1. γ-GaSe (space group #160), [11-20] axis strained uniaxially by +1.6%: HSE06+D3 calculated smallest direct gap 1.752 eV, energy relative to the unstrained cell 1.597 meV/atom, uniaxial stress, positive in tension 1.385 GPa; vs experiment: unstrained GaSe (R3m): band gap 2.0 eV
2. NaAlSe₂ (space group #164): PBEsol formation energy -1.01 eV/atom
3. Sc₃Ir₂Ni (space group #65): r2SCAN density 9.802 g/cm³, mean distance to the nearest neighbour 2.755 Å, lattice constant a 4.552 Å, lattice constant b 13.65 Å, lattice constant c 3.152 Å, mean distance from the Ni site to its 8 nearest neighbours 2.760 Å
4. MgTiO₃ perovskite (space group #62): vdW-DF2 volume 10.4 Å³/atom; vs experiment: MgTiO3 (R-3): volume 10.25 Å³/atom (diffraction)
5. PtSi₂ (space group #225): PBEsol (remark: doubtful) mean Fermi velocity 6.771 10⁵ m/s
6. Sn₂Zn₃O₅ (space group #160): MS-B86bl calculated band gap 0.00 eV
7. NbAs (space group #109), under biaxial strain of -2.4% in the (100) plane: SOGGA11 energy relative to the unstrained cell 16.54 meV/atom, mean in-plane stress, positive in tension -5.883 GPa
8. K₂MoF₅ (space group #123): LDA (remark: not the ground state) volume 16.7 Å³/atom
9. ZrTi₂W (space group #123): MS-PBEl density of states within about 0.2 eV of the Fermi level 1.515 states/eV per atom, mean Fermi velocity 3.133 10⁵ m/s
10. CaNiC (space group #131), in the CaNiN lattice: SevenNet-0 (machine-learned potential) (remark: without LO-TO splitting) highest zone-center phonon frequency 993 cm-1
11. ZrTa₂Mo₆ (space group #162): PET-OMat-S (machine-learned potential) elastic constant C44 86.07 GPa, Poisson's ratio (Hill average) 0.339, longitudinal speed of sound in a polycrystal 5.237 km/s, transverse speed of sound in a polycrystal 2.583 km/s, elastic Debye temperature 336.9 K
12. CdIn₂SiAsP₃ (space group #8): optB88-vdW (remark: doubtful: it includes the strain energy of another functional's geometry) energy of mixing from CdIn2SiAs4 and CdIn2SiP4 in the I-42m structure 3.764 meV/atom